Computed values

DFT (r2SCAN) predicts that MoP₂ (molybdenum phosphide) (Cmc2₁) has an average volume per atom of 15 A^3/atom.

hybrid DFT (HSE06) predicts that La₂MgGeO₆ (R3̄) (ε_biax = -3% in the (0001) plane, all other strains zero) has a theoretical band-gap energy of 5.9 eV.

MACE-MPA-0 (machine-learned potential) predicts that the Ag-Zn compound Ag₄Zn₃ (I4/mmm) (remark: doubtful: it relaxed to a cell whose proportions differ from the given one's by over 8%) has an E_f of 0.0 eV per atom.

Experimentally, ZnP2 (P41212) at ambient pressure has a band gap of 2.14 eV (300 K, indirect absorption edge). LAK gives ZnP₂ (zinc phosphide) (Pna2₁) (at a pressure of 10 GPa) a theoretical band-gap energy of 1.8 eV.

Measurements on unstrained CdGeAs2 (I-42d) find a band gap of 0.54 eV (298 K). DFT (r2SCAN) predicts that chalcopyrite CdGeAs₂ (I4̄2d) (+0.75% biaxial strain parallel to (110)) (remark: doubtful: the gap is so narrow that the bands may be crossed or inverted) has a theoretical smallest direct gap of 0.076 eV.

mBEEF predicts that NiScNS (P4/mmm) has a DOS near E_F (about ±0.2 eV) of 0.362 states/eV per atom and a mean magnitude of the group velocity on the Fermi surface of 5.874 10⁵ m/s.

r2SCAN+D3(BJ) gives P₂Se₃ (P3̄m1) a calculated density of 4.735 g/cm3, an average distance from each atom to its closest neighbor of 2.544 Å, an a-axis lattice constant of 3.607 Å, a c of 9.300 Å and a mean distance d_avg of the 6 nearest atoms from the P site of 2.588 Å.

DFT (PBEsol) predicts that PdPt₂Si₄ (palladium platinum silicide) (R3̄m) has a DOS near E_F (about ±0.2 eV) of 0.333 states/eV per atom.

DFT (PBEsol) gives YAgSe₂ (yttrium silver selenide) (P4̄2₁m) an E_f of -1.2 eV per atom.

MS-PBEl predicts that HfTe₂ (hafnium telluride) (P6₃mc) (remark: doubtful: it includes the strain energy of another functional's geometry) has an E_f of -0.8 eV per atom.

DFT (PBEsol) predicts that Hf2NbFe4Ge4 (Immm) (no spin) has a DOS near E_F (about ±0.4 eV) of 1.004 states/eV per atom and a total energy with respect to the ferromagnetically initialised solution of 16.72 meV per Fe atom.

DFT (r2SCAN) predicts that CsSe₃ (cesium selenide) (P1̄) (+2.4% [001] uniaxial strain, lateral dimensions fixed) has a CBM effective mass of 1.18 m₀.

hybrid DFT (HSE06) gives CoAgRu6 (P2/m) (on the lattice of CoAgCu6) a theoretical band-gap energy of 0.0 eV.

hybrid DFT (HSE06) gives AuSnSb (gold tin antimonide) (P3m1) (remark: doubtful: it includes the strain energy of another functional's geometry) an E_f of 0.0 eV per atom.

DFT (r2SCAN) gives SnC (tin carbide) (P3m1) a theoretical band-gap energy of 0.0 eV.

DFT (PBEsol) gives Cd3Zn4SSe6 (Cm) (+1.5% uniaxial strain along [010], other dimensions held) a theoretical smallest direct gap of 0.811 eV.

PET-OMat-S (machine-learned potential) predicts that Cs2RbTl3I6 (C2/m) (-2.4% biaxial strain in the (001) plane) has an average volume per atom of 50 A^3/atom.

DFT (r2SCAN) predicts that Pt₂Ti₃Si₄ (platinum titanium silicide) (P3m1) has a calculated density of 7.193 g/cm3, an average distance from each atom to its closest neighbor of 2.459 Å, an a-axis lattice constant of 3.529 Å, a c of 13.83 Å and a mean radius of the first coordination shell around the titanium site of 2.702 Å.

DFT (r2SCAN) gives the W-Ni-Pt-Cu compound WNi₅PtCu₅ (Cm) an average volume per atom of 12 A^3/atom.

DFT (PBEsol) predicts that Nb₃V₂Te₄ (niobium vanadium telluride) (Cm) has an E_f of -0.3 eV per atom.

r2SCAN+D3(BJ) predicts that C₄H₅N₃O₅ (P1̄) (ε_biax = -3.6% in the (001) plane, all other strains zero) (remark: doubtful) has a CBM effective mass of 6.73 m₀.

SevenNet-0 (machine-learned potential) gives the Zr-Pt-In compound Zr₄PtIn₃ (P4/mmm) an E_f of -0.5 eV per atom.

DFT (r2SCAN) predicts that ordered Hf₀.₅Ti₁.₅Pb (P3̄m1) (constrained to the HfTi₃Sn₂ lattice) (remark: doubtful: the average over energy may be far from the value at the Fermi level itself, and can even change the other way) has a DOS near E_F (about ±0.4 eV) of 0.803 states/eV per atom.

vdW-DF-cx predicts that SnTi₂Se₆ (tin titanium selenide) (C2/m) (remark: doubtful: it includes the strain energy of another functional's geometry) has an E_f of -0.9 eV per atom.

DFT (PBEsol) predicts that ZrTi₂PdSi₄ (zirconium titanium palladium silicide) (Pm) (+1.6% biaxial strain parallel to (010)) has a DOS near E_F (about ±0.2 eV) of 0.447 states/eV per atom, an E_strain of 4.961 meV/atom and an average in-plane stress (tensile positive) of 3.274 GPa.

hybrid DFT (HSE06) gives KWOsO₆ (potassium tungsten osmium oxide) (P312) a magnetization M of 0.3 μ_B/atom.

PBEsol+DMFT predicts that the Ni-In compound Ni₂In (Cmcm) (uniaxial [100] strain of -1.5%) has a max. long-lived d moment (PM state) of 0.124 μB, a largest unscreened (instantaneous) d-shell local moment of 0.989 μB and a quasiparticle mass renormalization of 1.590.

DFT (PBEsol) predicts that the Zr-Ti-Co-Pb compound ZrTi₃Co₂Pb₂ (Pm) has an average volume per atom of 18 A^3/atom.

MVS gives RbPbP (rubidium lead phosphide) (P6₃mc) (constrained to the RbPbAs lattice) a hole conductivity effective mass (directional harmonic mean) of 0.627 m₀.

TM gives Ni6SiSb (P4/mmm) an E_f of -0.4 eV per atom.

LAK gives the Lu-Y-Mg compound LuYMg₆ (P4/mmm) (remark: doubtful: it includes the strain energy of another functional's geometry) an E_f of -0.1 eV per atom.

DFT (PBEsol) gives K2ScInO4 (P-6m2) a hole conductivity effective mass (directional harmonic mean) of 1.238 m₀.